| crystal | symmetry | system | experiment | functional | result |
|---|---|---|---|---|---|
| Nb2SrO4 | Pbcm, no. 57 | - | - | hybrid DFT (HSE06) | theoretical bandgap 1.86 eV |
| HfP2O6F2 | P-3m1, no. 164 | - | - | the RPA on parting layers (on PBEsol's orbitals, with r2SCAN+rVV10's spacing and relaxation) | RPA exfoliation energy 9.1 meV/Å² |
| zinc-blende cadmium telluride | F-43m, no. 216 | - | formation enthalpy -24 kcal/mol (300 K) | r2SCAN+rVV10 | formation energy -0.52 eV per atom |
| Fe5Ni2Li5O12 | C2, no. 5 | neutral vacancy on the O sublattice, oxygen chemical potential at its upper limit | - | r2SCAN+U | E_form 4.02 eV |
| Cd2Ga2O5 | R3m | (11-23) surface | - | DFT (r2SCAN) | E_surf 0.60 J m-2 |
| Cu2Mg Laves phase | - | (331) facet | - | DFT (r2SCAN) | workfunction 3.83 eV |
| Ca4MgO5 | I4 | - | - | DFT (r2SCAN) | r2SCAN electronic dielectric constant 3.48 |
| Cu2Pd5Li | I4/mmm, no. 139 | (101) facet | - | RPA, on RPBE's structures | hydrogen adsorption energy in the random phase approximation -0.57 eV; RPA adsorption energy of CO -1.30 eV; atomic hydrogen adsorption energy minus CO adsorption energy within the random-phase approximation (RPA) 0.73 eV |
| Ga2Mg2SrN4 | Cm, no. 8 | - | - | the study of doping limits (r2SCAN, against HSE06's band edges) | depth of the n-type pinning level below the bottom of the conduction band 0.99 eV; p-type Fermi-level pinning energy above the valence-band maximum 1.45 eV |
| Mg3P2 (magnesium phosphide) | P-3m1, no. 164 | - | - | r2SCAN+rVV10 | total magnetic moment per atom 0.00 μ_B/atom |
| SnV3O9 | Cc | - | - | r2SCAN+U | bulk elastic modulus 40 GPa |
| Y3Ge2 | P4/mbm, no. 127 | - | - | DFT (r2SCAN) | average volume per atom 24.5 Å3/atom |
| zincospiroffite (Zn2Te3O8) | - | - | volume 14.82 Å³/atom (diffraction) | hybrid DFT (HSE06) | average volume per atom 15.2 Å3/atom |
| Sn4AuRb3 | Pmmn, no. 59 | - | - | hybrid DFT (HSE06) | theoretical bandgap 0.97 eV |
| Ba3GeO4 | Pmn21, no. 31 | (010) facet | - | DFT (r2SCAN) | E_surf 0.45 J m-2 |
| In5Rh2Sc4 | P2/m, no. 10 | - | - | DFT (r2SCAN) | bulk elastic modulus 79 GPa |